First-principles data

AlZrC2 (R-3m) by r2SCAN -> elastic constant C13 123.7 GPa, elastic constant C33 323.1 GPa, elastic constant C44 47.77 GPa, directionally averaged bare plasma frequency 5.652 eV, basal-plane Drude plasma energy ħω_p 5.850 eV, c-axis unscreened plasma energy 5.235 eV
half-Heusler ScNiSb (F-43m), +1.5% biaxial strain in the (001) plane by PET-OMAD-S+D3(BJ) (machine-learned potential) -> direction-averaged lattice contribution to the thermal conductivity at 300 K 13.63 W/(m·K), lattice contribution to the thermal conductivity normal to the c axis at 300 K 13.37 W/(m·K), κ_L along the c axis at 300 K 14.18 W/(m·K), Tr(κ_L)/3 at 300 K with zero isotopic mass variance 13.98 W/(m·K) [experiment: unstrained ScNiSb (F-43m): thermal conductivity = 8.1 W/(m K) (295 K, measured total)]
HfTaCN (P4/mmm) by SevenNet-0 (machine-learned potential) -> mean atomic volume 11 A^3/atom
TiW2N3 (P-6m2) by MACE-MPA-0 (machine-learned potential) -> formation energy from the elements -0.7 eV per atom
zinc blende HgS by PBEsol (remark: doubtful) -> mean coefficient of linear thermal expansion at T = 300 K 2.223 10⁻⁶/K [experiment: linear thermal expansion coefficient = 7.7 10⁻⁶/K (zincblende, 300 K)]
rock salt NbC, +2% biaxial strain in the (001) plane by r2SCAN -> mean atomic volume 12 A^3/atom [experiment: unstrained NbC (Fm-3m): volume = 11.16 Å³/atom (diffraction)]
A15 Ta3Sb by LDA -> mean atomic volume 18 A^3/atom [experiment: volume = 18.24 Å³/atom (diffraction)]
NbWGe4 (P4/mmm), on the lattice of VWGe4 by PBEsol -> DOS near E_F (about ±0.2 eV) 0.279 states/eV per atom, directionally averaged bare plasma frequency 4.030 eV, basal-plane Drude plasma energy ħω_p 4.571 eV, c-axis unscreened plasma energy 2.634 eV, direction-averaged ρλ 18.73 10⁻¹⁶ Ω m², ρ_0λ within the basal plane 14.63 10⁻¹⁶ Ω m²
Co2ZrSi2 (I4/mmm), at 10 GPa by PBEsol -> elastic constant C33 411.1 GPa, elastic constant C44 142.2 GPa, Poisson's ratio (Hill) 0.267, polycrystalline longitudinal sound velocity 7.754 km s⁻¹, transverse elastic wave velocity in the polycrystal 4.371 km s⁻¹, Debye temperature from elastic constants 622.7 K
2H-AgGaO2 (P6_3/mmc) by r2SCAN (remark: doubtful: it includes the strain energy of another functional's geometry) -> formation energy from the elements -1.5 eV per atom
BeZnS2 (P3m1), +3% biaxial strain in the (0001) plane by PBEsol -> transverse elastic wave velocity in the polycrystal 3.551 km s⁻¹, Debye temperature from elastic constants 453.1 K
NbWCo6 (P-6m2) by r2SCAN -> formation energy from the elements 0.0 eV per atom
LuLi (Pm-3m) by r2SCAN -> mean atomic volume 24 A^3/atom
Ag (Fm-3m), -1.5% biaxial strain in the (001) plane by SevenNet-l3i5 (machine-learned potential) -> elastic strain energy 1.931 meV per atom, average in-plane stress (tensile positive) -1.198 GPa
rhombohedral Al4C3 (R-3m), at 8 GPa by PBEsol -> calculated band-gap energy 1.2 eV [experiment: Al4C3 (R-3m) at ambient pressure: band gap = 2.3 eV (single crystal, optical absorption)]
zinc blende InP, at 1 GPa by PBEsol -> mean atomic volume 25 A^3/atom [experiment: InP (F-43m) at ambient pressure: volume = 25.27 Å³/atom (diffraction)]
antifluorite Rb2Te by r²SCAN+D4 (remark: doubtful) -> harmonic mean of the directional hole effective masses 2.459 m_0
cubic BAs (F-43m), +0.8% biaxial strain in the (111) plane by GFN1-xTB (tight binding) -> harmonic mean of the directional hole effective masses 0.203 m_0, elastic strain energy 2.048 meV per atom, average in-plane stress (tensile positive) 3.069 GPa
cubic Sr2Si (Fm-3m) by PBEsol -> mean atomic volume 36 A^3/atom [experiment: Sr2Si (Pnma): volume = 33.35 Å³/atom (diffraction)]
ZnTe (F-43m), +3% biaxial strain in the (001) plane, other dimensions held by r2SCAN -> elastic strain energy 16.18 meV per atom, average in-plane stress (tensile positive) 2.889 GPa
A15 V3Pt (Pm-3n) by WC -> DOS near E_F (about ±0.2 eV) 1.424 states/eV per atom
YLuPt2Sb2 (P-4m2) by LDA -> mixing energy relative to YPtSb and LuPtSb in the F-43m structure 1.002 meV per atom
HfTaSi (Ima2) by PBE -> mean atomic volume 17 A^3/atom
Ir2Sb (Fm-3m) by r2SCAN -> formation energy from the elements 0.1 eV per atom